DFT results

## orthorhombic Fe2CoPt3 (Cmmm, No. 65)
GGA-PBEsol results
volume: 13 Å³ per atom

## monoclinic YMoN3 (C2/c, No. 15)
PET-OMAD-S (machine-learned potential) results
volume: 14 Å³ per atom

## tetragonal Np2Rh2In (P4/mbm, No. 127)
GGA-PBEsol results
volume: 20 Å³ per atom

## tetragonal CoGaGe (P4/nmm, No. 129)
SevenNet-l3i5 (machine-learned potential) results
volume: 15 Å³ per atom

## tetragonal TiAu2 (P4/nmm, No. 129)
GGA-PBEsol results
volume: 17 Å³ per atom
expt.: TiAu2 (I4/mmm): volume = 16.74 Å³/atom (diffraction)

## monoclinic Si4PN3 (C2/m, No. 12)
r²SCAN results
volume: 14 Å³ per atom

## monoclinic Y6GeTe3Se2 (C2/m, No. 12)
GGA-PBEsol results
volume: 26 Å³ per atom

## NbSn2Se3S3 (Cm)
rVV10 results
volume: 25 Å³ per atom

## stannite Cu2CdGeS4
GGA-PBEsol results
volume: 19 Å³ per atom
expt.: Cu2CdGeS4 (Pmn21): volume = 19.85 Å³/atom (diffraction)

## tetragonal Ga2GeBi (I-42d, No. 122)
GGA-PBEsol results
volume: 27 Å³ per atom

## monoclinic ordered Rb0.2Na0.8I (C2/m, No. 12)
r2SCAN+rVV10 results
volume: 36 Å³ per atom

## orthorhombic BaSn2O3 (Cmcm, No. 63)
vdW-DF2 results
volume: 23 Å³ per atom